At the PBEsol level, hexagonal-diamond Ge (P63/mmc) (ε_biax = +1.2% in the (0001) plane) (remark: without LO-TO splitting) shows a top zone-centre optical mode of 285 cm^-1. When unstrained Ge (4-layer polytype, P63/mmc) is measured, the highest zone-centre phonon is 299 cm⁻¹ (powder, Raman).
At the rev-vdW-DF2 level, rhombohedral Sn2MoS6 (R-3) (uniaxial [0001] strain of -1.5%, laterally clamped) shows a mean nearest-neighbour distance of 2.465 angstrom, a minimum first-shell distance around Sn of 2.622 angstrom and a longest Sn–X distance (X = first-shell neighbor) of 2.622 angstrom.
At the PET-OMAD-S+D3(BJ) (machine-learned potential) level, trigonal ZnGeN2 (P3m1) (+2.4% equibiaxial strain in (10-10), other strain components zero) shows a ΔE vs. the undeformed cell of 14.95 meV per atom and an average in-plane stress (tensile positive) of 8.283 GPa.
At the LAK level, tetragonal Co9Ta2Ti (P4/mmm) (pressure: 7.5 GPa) shows a computed band gap of 0.00 eV.